formula, space group, case, method, remark, result, experiment
PtAu2, Cmcm, -, LDA, doubtful: it includes the strain energy of another functional's geometry, E_f 0.08 eV atom⁻¹, -
intermetallic Mo₂PtAg, Pmm2, -, PET-OMat-S (machine-learned potential), -, shear modulus (VRH average) 63.44 GPa; Hill-averaged Young's modulus 173.2 GPa, -
HfNb2GeO8, Cm, -, AM05, -, computed VBM–CBM gap 1.20 eV, -
WVAs₂Cl₂, P6̄m2, at 6 GPa, PBE+D3(BJ), -, length of lattice vector a 2.923 Å; unit cell dimension c 13.03 Å; calculated density 7.847 g/cm³; average nearest-neighbor distance 2.521 Å; shortest Cl–neighbor distance in the first coordination shell 2.503 Å; maximum distance from Cl to its first-shell neighbors 2.503 Å, -
intermetallic Ni₇AuIn₄, P6̄m2, at 4 GPa, MACE-MPA-0 (machine-learned potential), -, volume 14.5 Å³ per atom, -
vanadium tin selenide VSn₂Se₆, P3̄m1, -, LDA, -, net magnetic moment μ 0.13 μ_B/atom, -
hafnium zirconium titanium nitride HfZrTiN₃, P3m1, -, PBE, doubtful: it includes the strain energy of another functional's geometry, E_f -1.70 eV atom⁻¹, -
GeSi₃, P3m1, +1.6% uniaxial strain along [0001], MACE-MPA-0 (machine-learned potential), without LO-TO splitting, highest-frequency Γ mode without LO–TO splitting 397 cm^-1, "Si0.75Ge0.25 (diamond-type random alloy, Fd-3m): highest zone-centre phonon 502 cm⁻¹ (film, 300 K, Raman scattering)"
tantalum niobium nitride TaNbN₂, P6̄, -0.8% biaxial strain in the (0001) plane, PBEsol, -, electronic density of states near the Fermi level (within about 0.4 eV) 0.126 states/eV per atom; energy relative to the unstrained structure 3.187 meV atom⁻¹; average of the two in-plane principal stresses (tension taken as positive) -5.357 GPa, -
In2GaP2As, Imm2, -, PBEsol, -, length of lattice vector a 4.103 Å; b 12.27 Å; unit cell dimension c 5.816 Å; calculated density 4.948 g/cm³; average nearest-neighbor distance 2.437 Å, -
VPbS2, P63/mmc, -, PBEsol, -, electronic density of states near the Fermi level (within about 0.2 eV) 0.350 states/eV per atom, -
BP (boron monophosphide), P6₃/mmc, -, PBEsol, -, E_f 0.67 eV atom⁻¹, "BP (F-43m): formation enthalpy -115.5 kJ/mol (298 K, fluorine combustion calorimetry)"
H (hydrogen), Cmmm, +2.25% shear strain between [010] and [100], GW (G0W0 from LDA), -, computed VBM–CBM gap 14.09 eV, "unstrained H2 (solid, P63/mmc): band gap 15.0 eV (solid molecular hydrogen)"
Mg3CdZn2Te6, P3m1, -, PBE, -, hole effective mass (harmonic mean over directions) 0.345 m_e, -
TiSi₃O₈, C2, -, SevenNet-0 (machine-learned potential), -, E_f -2.89 eV atom⁻¹, -
NbMoS₂Se₂, Pm, -, optB86b-vdW, doubtful, electronic density of states near the Fermi level (within about 0.4 eV) 0.501 states/eV per atom, -
hafnium niobium nitride Hf₂Nb₃N₅, R3̄m, -, PET-OMAD-S (machine-learned potential), -, E_f -1.48 eV atom⁻¹, -
intermetallic Hf₄Zr₃Sn, Pmm2, -1.5% uniaxial strain along [010], LDA, -, volume 20.9 Å³ per atom, -
ZrS₂ (zirconium disulphide), Fm3̄m, -, PBEsol, -, relative energy vs. the P21/c polymorph 223.6 meV atom⁻¹, -
ZnSe (zinc monoselenide), P6₃/mmc, -, LDA, -, total energy per atom referenced to the zinc-blende (B3) structure 276.6 meV atom⁻¹, -
Cs2TeSe2, Cmc21, -, PW91, -, average electron effective mass 0.53 m_e, -
barium titanium ruthenium oxide Ba₂TiRuO₆, P4/mmm, on the lattice of Sr2TiRuO6, PBE, -, electronic density of states near the Fermi level (within about 0.2 eV) 0.353 states/eV per atom, -
cadmium zinc telluride CdZnTe₂, Pmc2₁, -, Stillinger-Weber (force field), -, lowest optical phonon frequency at Γ (imaginary shown as negative) 51.74 cm^-1, -
strontium ruthenium niobium oxide Sr₂RuNbO₆, P4/mmm, -, PW91, -, net magnetic moment μ 0.12 μ_B/atom, -
lutetium ruthenium silicide LuRu₂Si₂, I4/mmm, -, PBEsol, -, lowest optical phonon frequency at Γ (imaginary shown as negative) 107.3 cm^-1, -
Ni5Zn2Al3, P4/mmm, -1% biaxial strain in the (100) plane, rev-vdW-DF2, -, electronic density of states near the Fermi level (within about 0.2 eV) 0.506 states/eV per atom, -
Nb₂W₂SSe₇, P3m1, at 8 GPa, PBE+D3(BJ), -, electronic density of states near the Fermi level (within about 0.4 eV) 0.387 states/eV per atom, -
lanthanum lutetium aluminum oxide LaLuAl₂O₆, I4̄2m, -, r2SCAN, -, hole effective mass (harmonic mean over directions) 1.068 m_e, -
HfWTi2O8, Cmm2, -, r2SCAN+rVV10, -, net magnetic moment μ 0.17 μ_B/atom, -
ZrMoO₄F₂, Pmmm, -, RPBE, -, volume 16.5 Å³ per atom, -
intermetallic ReAg, Pm3̄m, -, RPBE, -, E_f 1.24 eV atom⁻¹, -
BiSb₃Se₆, R3m, -1.5% biaxial strain in the (0001) plane, LDA, -, energy relative to the unstrained structure 3.848 meV atom⁻¹; average of the two in-plane principal stresses (tension taken as positive) -1.580 GPa, -